orthorhombic Sc$_{6}$MnGa$_{5}$(001) surface (space group Immm), 6.9 Å thick; DFT-HSE06 (remark: doubtful: it includes the strain energy of another functional's geometry); surface energy per unit area 1.3 J/m2
cubic MgTl$_{2}$CoF$_{6}$ (space group Fm$\bar{3}$m); DFT-HSE06; largest on-site spin moment 2.784 μB
Ca4In2O (space group I41/amd), (001) surface, 20.5 Å film; HISS; density of states N(E) averaged over approximately E$_{F}$ ± 0.2 eV 0.471 states/eV per atom
orthorhombic GaAl$_{4}$P$_{4}$As(100) surface (space group Imm2), 7.8 Å thick; N12-SX; EA 4.0 eV
monoclinic Ca$_{2}$Rh$_{2}$Zn(100) surface (space group C2/c), 14.1 Å thick; DFT-r2SCAN; density of states N(E) averaged over approximately E$_{F}$ ± 0.2 eV 0.480 states/eV per atom
monoclinic Pt$_{2}$GeSi$_{2}$(100) surface (space group P2$_{1}$/m), 11.9 Å thick; DFT-PBEsol; WF 4.7 eV
tetragonal CaMg$_{2}$Cu$_{2}$(100) surface (space group I4/mmm), 4.2 Å thick; PET-MAD-S 1.6 (machine-learned potential); surface energy per unit area 0.9 J/m2
triclinic K$_{2}$Al$_{2}$As$_{2}$O (space group P$\bar{1}$); SevenNet-0+D3(BJ) (machine-learned potential); V/N 22 Å³/atom
1T-hafnium ditelluride (space group P$\bar{3}$m1), aluminum substitutional on hafnium, site fraction 1/9; r2SCAN+rVV10; density of states N(E) averaged over approximately E$_{F}$ ± 0.4 eV 0.196 states/eV per atom
ZrPdZn11 (space group P-1), neutral Pd-on-Zn antisite (next to 1 Pd, 9 Zn and 2 Zr), 26-atom cell; DFT-r2SCAN; average outward movement of the atoms coordinating the defect site -0.006 Å; maximum host-atom displacement 0.102 Å
hexagonal Y$_{5}$Ge$_{3}$ (space group P6$_{3}$/mcm), silver substitutional on germanium, site fraction 1/12; r2SCAN+SOC (remark: doubtful: it includes the strain energy of another functional's geometry); energy of substitution 2.4 eV
Sc2Te3 (space group R-3), (11-20) surface, 14.1 Å film; DFT-PBEsol; calculated band gap E$_{g}$ 0.3 eV
monoclinic SrGeN$_{2}$ (space group P2$_{1}$/c); DFT-PBEsol; VRH shear modulus G 30.36 GPa; VRH Young's modulus 82.41 GPa; Poisson's ratio (Voigt–Reuss–Hill average) 0.357; longitudinal sound velocity v$_{l}$ (polycrystalline) 5.126 km/s; polycrystalline transverse sound velocity 2.416 km/s
tetragonal Ti$_{5}$Ru$_{4}$Ga (space group P4/mmm), neutral ruthenium-site vacancy (site 2 of 2), 40-atom supercell, elemental reference states; DFT-r2SCAN; E$_{f}$ 2.4 eV
rhombohedral Mg$_{3}$RuO$_{6}$ (space group R$\bar{3}$), osmium substitutional on ruthenium (site 2 of 2), site fraction 1/4; DFT-r2SCAN; cell parameter a 8.568 Å; unit-cell parameter c 10.20 Å; average distance from the dopant site to its 6 nearest neighbors 1.854 Å; relative change in volume per atom 1.179 %
monoclinic Sr$_{3}$In$_{2}$As$_{4}$ (space group C2/m); DD-RSH-CAM; calculated widest DOS gap near the Fermi level E$_{F}$ 0.858 eV; calculated gap between the highest occupied and lowest unoccupied levels 0.858 eV
tetragonal indium monotelluride (space group I4/mcm), zinc substitutional on indium (4-fold site), site fraction 1/16; DFT-r2SCAN; cell parameter a 8.468 Å; unit-cell parameter c 7.190 Å; average distance from the dopant site to its 4 nearest neighbors 2.718 Å; relative change in volume per atom -2.993 %
trigonal scandium sesquisulfide (Sc$_{2}$S$_{3}$) (space group P$\bar{3}$m1), 2D form, layer number N = 1; DFT (LDA); ionization energy 7.1 eV
KNaZnO2 (space group C2/c), (010) surface, 9.6 Å film; MACE-MPA-0 (machine-learned potential); surface energy per unit area 0.5 J/m2
XA-type Fe$_{2}$CoSi; DFT-PBEsol; cell parameter a 5.532 Å; density ρ 7.795 g/cc; mean NN distance 2.396 Å; average distance from Si to its 8 nearest neighbors 2.396 Å; vs measured: a = 5.64 Å (polycrystal, 295 K, powder X-ray diffraction)
tetragonal Ca$_{3}$Y(001) surface (space group P4/nmm), 21.5 Å thick; HISS; calculated band gap E$_{g}$ 0.0 eV
SrZn, (001) film, about 12 Å thick, with Si for the outermost Zn; DFT-PBEsol (remark: doubtful: the cells may differ in a second way, such as a distortion that only some of them made, so their differences needn't come from the stated change); density of states N(E) averaged over approximately E$_{F}$ ± 0.2 eV 0.824 states/eV per atom
HfFe5 (space group F-43m); DFT (LDA); density of states N(E) averaged over approximately E$_{F}$ ± 0.4 eV 0.926 states/eV per atom; spin polarisation of the electronic states near the Fermi level -24.75 %; largest on-site spin moment 2.797 μB
triclinic Pd$_{8}$GaTe$_{2}$(001) surface (space group P$\bar{1}$), 12.7 Å thick; DFT-HSE06 (remark: doubtful: it includes the strain energy of another functional's geometry); surface energy per unit area 0.9 J/m2
dhcp aluminum (space group P6$_{3}$/mmc); DFT-r2SCAN; cell parameter a 2.818 Å; unit-cell parameter c 9.262 Å
Hg2Zn2OF6 (space group Fd-3m), neutral Zn vacancy, 44-atom cell, from the pure elements; DFT-PBEsol; E$_{f}$ 6.8 eV
UBi2O6 (space group P-3m1), (11-20) surface, 5.8 Å film; DFT-r2SCAN; surface energy per unit area 0.6 J/m2
Ga2Ge2O7 (space group C2/c); DFT-r2SCAN; CBM effective mass 0.31 m0
hexagonal Sr$_{2}$Au$_{2}$PAs(11$\bar{2}$0) surface (space group P$\bar{6}$m2), 8.8 Å thick; DFT-HSE06; ionization energy 3.9 eV
hexagonal Ba$_{2}$Sr$_{3}$Ga$_{5}$Sn (space group P$\bar{6}$m2); HISS; density of states N(E) averaged over approximately E$_{F}$ ± 0.4 eV 0.248 states/eV per atom
Fr2BiF6, (10-11) film, about 8 Å thick (on the ordered crystal's own axes), with Cl for the outermost F; DFT-PBEsol (remark: doubtful); WF 6.4 eV
alpha-iron disilicide, beryllium substitutional on iron, site fraction 1/8; PBEsol+SOC; density of states N(E) averaged over approximately E$_{F}$ ± 0.4 eV 0.403 states/eV per atom